orthorhombic RbCuMgS2 (space group Cmme, #67) / HSE / theoretical smallest direct gap 3.556 eV
β-TaNO, pressure: 5 GPa / DD-PBE0 / theoretical smallest direct gap 3.162 eV; vs experiment: TaNO (P21/c) at ambient pressure: smallest direct gap = 2.67 eV (powder, optical)
beta-RbCuC2 / HSE / theoretical smallest direct gap 3.309 eV / G_Hill 13.79 GPa / isotropic Young's modulus in the Voigt–Reuss–Hill (VRH) scheme 35.82 GPa / elastic stiffness c11 28.60 GPa / elastic stiffness c12 13.94 GPa / elastic stiffness c13 0.01 GPa
tetragonal PbZn4SSe4 (space group I-4m2, #119) / HSE / theoretical smallest direct gap 2.214 eV
orthorhombic MgZn5S6 (space group C222, #21), -2% [001] uniaxial strain / evGW0@PBEsol / theoretical smallest direct gap 3.697 eV / median energy of optical excitations 7.840 eV
triclinic C12H12N2Te2 (space group P-1, #2), pressure: 1.5 GPa / HSE06+D3 / theoretical smallest direct gap 2.090 eV / m_h* (harmonic average over directions) 1.060 mₑ
hexagonal Zn3S2Se (space group P63mc, #186), pressure: 8 GPa / evGW0@r2SCAN / theoretical smallest direct gap 3.589 eV
tetragonal V4Co5Sb5 (space group I-4, #82), biaxially strained by +1% in the (100) plane / r²SCAN / theoretical smallest direct gap 1.108 eV
monoclinic C4Cl6Ge2O4Ru (space group P21/c, #14), pressure: 3 GPa / HSE06+D3 / theoretical smallest direct gap 4.405 eV
Hf2CN4 (space group P-3m1) / LDA / theoretical smallest direct gap 2.665 eV
trigonal ordered Ga0.75Al0.25Se0.5S0.5 (space group P3m1, #156), +2.4% uniaxial deformation along [1-100], cell otherwise fixed / HSE06+D3 / theoretical smallest direct gap 2.305 eV / m_h* (harmonic average over directions) 0.545 mₑ / strain energy per atom 4.188 meV per atom / applied uniaxial stress (σ > 0 for tension) 2.429 GPa
ordered ZrS1.5Se0.5, atomically thin sheet / HSE / theoretical smallest direct gap 1.707 eV / m_h* (harmonic average over directions) 0.245 mₑ
hexagonal La2O3 (space group P-3m1), +2% biaxial strain in the (11-20) plane / GW (G0W0 from PBE) / theoretical smallest direct gap 5.818 eV; vs experiment: La2O3 (C-form, Ia-3): optical gap = 5.6 eV (film, onset of strong absorption, UV absorption edge)
rhombohedral K4HgP2 (space group R-3m, #166) / B3LYP / theoretical smallest direct gap 2.124 eV
orthorhombic AuNa2AsS4 (space group Pmn21, #31), lattice parameters set to AgNa2AsS4 values / HSE03 / theoretical smallest direct gap 1.770 eV
orthorhombic Li2NaTaSe2S2 (space group Fmm2, #42) / HSE / theoretical smallest direct gap 3.486 eV / m_h* (harmonic average over directions) 1.154 mₑ
chalcopyrite silver indium disulfide, biaxially strained by +1.5% in the (001) plane / MGGAC / theoretical smallest direct gap 1.292 eV; vs experiment: unstrained AgInS2 (tetragonal chalcopyrite, I-42d): band gap = 1.87 eV
C4H12F4O2S2Sn2 (space group P-1), at 4.5 GPa / rVV10 / theoretical smallest direct gap 3.773 eV
orthorhombic PbGeSi3 (space group Imm2, #44), lattice parameters set to SnGeSi3 values / HSE / theoretical smallest direct gap 0.848 eV
tetragonal Ba3Pb5O8 (space group I4mm, #107) / TASK / theoretical smallest direct gap 2.885 eV
monoclinic ordered In0.6Al0.4P0.2Sb0.8 (space group C2, #5), biaxially strained by -3% in the (001) plane / r2SCAN50 / theoretical smallest direct gap 3.327 eV
rhombohedral Mg2Cd5Se7 (space group R3m, #160) / r2SCANh / theoretical smallest direct gap 1.960 eV
orthorhombic BeHg3TeS3 (space group Amm2, #38) / HSE / theoretical smallest direct gap 0.868 eV / median energy of optical excitations 5.260 eV
Mg6GeO8 (space group Fm-3m), +1.6% biaxial strain in the (001) plane, other dimensions held / HSE / theoretical smallest direct gap 5.982 eV / strain energy per atom 5.121 meV per atom / half-trace of the in-plane stress tensor (compression negative) 5.331 GPa